Experimentally, unstrained Cu2ZnSnS4 (I-4) has a volume of 20.02 Å³/atom (293 K, diffraction). With MACE-MPA-0 (machine-learned potential), we obtain for stannite-type copper zinc tin sulfide (-1% uniaxial strain along [001]) a mean atomic volume of 20.4 A^3/atom. Experiment gives TaMn2 (P63/mmc) a formation enthalpy of -43.51 kJ/mol (C14 Laves, MgZn2-type, high-temperature direct synthesis calorimetry). With DFT-LDA, we obtain for TaMn2 (P63/mmc) (remark: doubtful) a ΔE_f of -0.27 eV/atom. Experiment gives Fe (bcc, Im-3m) a bulk modulus of 173 GPa. Calculations on hcp elemental iron (P63/mmc) with MEAM (force field) yield a K_0 of 174 GPa. Calculations on Mo5Ru3 (C2/m) with r2SCAN meta-GGA yield a near-Fermi-level density of states (DOS, window half-width ≈ 0.2 eV) of 0.941 states/eV per atom. Calculations on Ba3P (P63/mcm) (at 4 GPa) with r2SCAN meta-GGA yield a unit-cell edge length a of 6.851 Å, a c lattice constant of 7.393 Å, a mass density of 4.895 g cm⁻³, a mean nearest-neighbour distance of 3.054 Å, a distance from barium to the closest atom in its first coordination shell of 3.054 Å and a maximum first-shell Ba–neighbour separation r_max of 3.054 Å. With r2SCAN meta-GGA, we obtain for NbSi8Ti3 (Amm2) a near-Fermi-level density of states (DOS, window half-width ≈ 0.4 eV) of 0.311 states/eV per atom. Calculations on AlGa2In3N6 (Amm2) with PET-MAD-S 1.6 (machine-learned potential) yield a minimum optical phonon frequency ω_min at the Γ point (imaginary modes negative) of -215.0 cm⁻¹. Calculations on Zr8Mo4CN3 (P-3m1) with WC (remark: doubtful: it includes the strain energy of another functional's geometry) yield a ΔE_f of -0.70 eV/atom. Calculations on germanium carbide (P3m1) with GGA-PBEsol yield a K_0 of 186 GPa. Calculations on a 2D sheet of GeSb2Se4 with rev-vdW-DF2 (remark: doubtful) yield a CBM depth below vacuum of 5.75 eV. Calculations on PtSi2Ti (Pm) with PET-OMAD-S (machine-learned potential) yield a G_H of 53.76 GPa and an E_VRH of 144.3 GPa. With r2SCAN meta-GGA, we obtain for RbLi2Sb (Fm-3m) a mean atomic volume of 25.5 A^3/atom.